1. MgMnCoPt intermetallic [P4̄3m]: HSE12 (remark: doubtful: it includes the strain energy of another functional's geometry) energy relative to the F-43m order 81.09 meV/atom
2. In₃Ga₄PAs₆ [R3m]: r2SCAN (remark: doubtful: the gap is so narrow that the bands may be inverted) electron effective mass 0.03 m_e
3. SrSnF6 [R-3m]: HSE06 calculated band gap 7.13 eV
4. PdSi₃P₄ [I4̄2m]: PBEsol (remark: doubtful: the gap is so narrow that the bands may be inverted) electron effective mass 0.43 m_e
5. Ni₃GeS₂ [P6₃/mmc]: r²SCAN+D3(BJ) volume 14.8 Å³/atom
6. 21R-SiC [R3m]: EDIP (force field) volume 10.4 Å³/atom [lab value: SiC (P3m1): volume 10.34 Å³/atom (diffraction)]
7. uranium iron silicide (UFe₄Si₄) [I4/m]: rev-vdW-DF2 (remark: not the ground state) density of states within about 0.2 eV of the Fermi level 1.126 states/eV per atom, spin polarisation near the Fermi level 42.73 %, largest spin moment on one atom 1.537 μB
8. FePt₂Pd₆ intermetallic [C2/m], +1.5% shear strain between [001] and [010]: PBEsol mean distance to the nearest neighbour 2.678 Å, shortest distance from Fe to its first shell of neighbours 2.671 Å, longest distance from Fe to its first shell of neighbours 2.741 Å